Simulation summary

formula  symmetry  case  theory  remark  result  experiment
PVO4  I41/a  -  PET-OMAD-S (machine-learned potential)  without LO-TO splitting  top optical phonon 930 cm-1  -
monoclinic LaCuS2  P21/c, No. 14  -  DFT-HSE06  -  theoretical band gap 2.21 eV  -
tetragonal Li3PS4  I-42m, No. 121  (110) biaxial strain, ε_∥ = +1.5%, ε_⊥ = 0  DFT-PBE  -  theoretical band gap 2.74 eV  -
wurtzite ZnS  P63mc, No. 186  wurtzite starting geometry  PET-OMat-S+D3(BJ) (machine-learned potential)  -  volume 19.5 Å³/atom  volume = 19.81 Å³/atom (diffraction)
monoclinic CdSb4  P21/c, No. 14  -  DFT (LDA)  -  volume 30.8 Å³/atom  -
CsCl-type CsBr  Pm-3m  -  WC  -  volume 37.6 Å³/atom  -
tetragonal ScHf3Al12  P4mm, No. 99  -  SevenNet-l3i5 (machine-learned potential)  -  shear modulus (Hill average) 31.88 GPa; Young's modulus (Hill average) 86.39 GPa; elastic constant C11 141.6 GPa; elastic constant C12 92.32 GPa; elastic constant C13 71.63 GPa; elastic constant C33 140.6 GPa  -
trigonal NiCu2Al6  P-3m1, No. 164  -  PET-OMat-S (machine-learned potential)  without LO-TO splitting  top optical phonon 301 cm-1  -
rhombohedral Pt3Zn3Ge2  R3m, No. 160  at the lattice parameters of Pt3Zn3Sn2  RPBE  -  density of states within about 0.2 eV of the Fermi level 0.453 states/eV per atom  -
orthorhombic TiGaSb  Fdd2, No. 43  (010) plane strained biaxially by +0.8%  MACE-MPA-0 (machine-learned potential)  -  energy relative to the unstrained cell 1.088 meV/atom; mean in-plane stress, positive in tension 1.182 GPa  -
tetragonal HfNbC2  P4/mmm, No. 123  -  DFT-PBE  -  energy of formation -0.82 eV/atom  -
orthorhombic NiCuZn2  Pmmm, No. 47  (010) plane strained biaxially by -1.2%  PET-OMat-S (machine-learned potential)  -  volume 12.4 Å³/atom  -
tetragonal ordered InAs0.4Sb0.6  I-4m2, No. 119  -  DFT (LDA)  -  volume 31.5 Å³/atom  -
orthorhombic SnPbZr2O6  Pmm2, No. 25  -  DFT-PBE  -  volume 14.9 Å³/atom  -
InGa4YN6  P3m1  -  DFT-r2SCAN  doubtful: it includes the strain energy of another functional's geometry  energy of formation -0.59 eV/atom  -
PbCdS2  P3m1  -  DFT-r2SCAN  -  volume 30.0 Å³/atom  -
tetragonal Cu2GaAlSe4  I-4, No. 82  +3% uniaxial strain parallel to [100]  PET-OMAD-S (machine-learned potential)  -  volume 21.5 Å³/atom  -
orthorhombic In3AsSb2  Imm2, No. 44  -  PET-OMAD-S (machine-learned potential)  -  volume 32.3 Å³/atom  -
monoclinic SnSSe  P21/m, No. 11  -  DFT-r2SCAN  doubtful: it includes the strain energy of another functional's geometry  energy of formation -0.46 eV/atom  -
trigonal Al5BP6  P3m1, No. 156  -  DFT-r2SCAN  -  energy of formation -0.54 eV/atom  -
tetragonal ordered In0.5Al0.5P  P-4m2, No. 115  +1% uniaxial strain parallel to [110]  MS2  -  energy relative to the unstrained cell 0.494 meV/atom; uniaxial stress, positive in tension 0.736 GPa  -
trigonal Al4TeSeS2  P3m1, No. 156  -  PBE+D3(BJ)  -  hole mass (harmonic mean over directions) 0.303 m_e; shear modulus (Hill average) 18.85 GPa; Young's modulus (Hill average) 47.09 GPa; elastic constant C11 95.04 GPa; elastic constant C12 25.48 GPa  -
hexagonal Ag2GaAlO4  P-6m2, No. 187  (10-10) plane strained biaxially by -0.8%  DFT-PBE  -  energy relative to the unstrained cell 1.794 meV/atom; mean in-plane stress, positive in tension -2.935 GPa  -
WZrS4  P-6m2  -  rev-vdW-DF2  -  density 5.605 g/cm³; mean distance to the nearest neighbour 2.495 Å; lattice constant a 3.350 Å; lattice constant c 12.29 Å; mean distance from the Zr site to its 6 nearest neighbours 2.533 Å  -
monoclinic In3AlB2N6  Cm, No. 8  10 GPa  DFT-PBEsol  -  volume 10.4 Å³/atom  -
monoclinic CaCH2O3Cl  C2/m, No. 12  (001) plane strained biaxially by -2%  DFT-PBE  -  volume 12.1 Å³/atom  unstrained CaCH2O3Cl (C2/m): volume = 11.88 Å³/atom (diffraction)
trigonal TaSn2S6  P-3m1, No. 164  3 GPa  rev-vdW-DF2  -  lattice constant a 3.537 Å; lattice constant c 16.78 Å; density 5.578 g/cm³; mean distance to the nearest neighbour 2.533 Å; mean distance from the Ta site to its 6 nearest neighbours 2.504 Å  -
monoclinic ScCu2InO4  C2/m, No. 12  (010) plane strained biaxially by +3%  PBEsol+U  -  energy relative to the unstrained cell 20.41 meV/atom; mean in-plane stress, positive in tension 7.942 GPa  -
monoclinic ordered Sn0.75Ge0.25O  C2/m, No. 12  -  mBJ  -  hole mass (harmonic mean over directions) 1.771 m_e  -
cubic HfOSe  F-43m, No. 216  -  HSE03  -  theoretical smallest direct gap 1.757 eV  -
TaW  P4/nmm  -  DFT (LDA)  -  density of states within about 0.2 eV of the Fermi level 0.620 states/eV per atom; mean Fermi velocity 6.978 10⁵ m/s  -
cubic MgPd  Pm-3m, No. 221  at the lattice parameters of MgAg  DFT-PBEsol  -  mean distance to the nearest neighbour 2.842 Å; mean distance from the Pd site to its 8 nearest neighbours 2.842 Å  -